Computed values

When Cu3Ga4Al intermetallic (R-3m, rhombohedral) is calculated with r2SCAN, the shear modulus is 50 GPa and the Young's modulus is 128 GPa.
When HT-LiCoO2 is calculated with r2SCAN, the shear modulus is 102 GPa and the Young's modulus is 254 GPa. As measured, it has a shear modulus of 80 GPa (pulse-echo ultrasound) and a Young's modulus of 198 GPa (pulse-echo ultrasound).
When DyLuS3 (dysprosium lutetium sulfide) (Pnma, orthorhombic) is calculated with r2SCAN, the shear modulus is 49 GPa and the Young's modulus is 125 GPa.
When BeAl2O4 (P-3m1) is calculated with r2SCAN, the shear modulus is 152 GPa and the Young's modulus is 372 GPa. Experimentally, BeAl2O4 (chrysoberyl, Pnma) has a Young's modulus of 470 GPa (single crystal, approximate value). Experimentally, BeAl2O4 (olivine, Pnma) has a shear modulus of 158.58 GPa (298 K, Hill average from single-crystal constants, ultrasonic pulse).
When YAH (YAlO3) is calculated with r2SCAN, the shear modulus is 90 GPa and the Young's modulus is 233 GPa.
When K5LiSc6Cl12F12 (P21, monoclinic) is calculated with r2SCAN, the shear modulus is 17 GPa and the Young's modulus is 40 GPa.
We ran r2SCAN on CuRhSnS4 (Imma) and found that its shear modulus is 48 GPa and its Young's modulus is 124 GPa.
We ran PBE in a virtual crystal on W-10Re (strain ε = 0) and found that its shear modulus is 153 GPa, its tetragonal shear modulus C′ is 159 GPa and its Peierls stress is 1.38 GPa.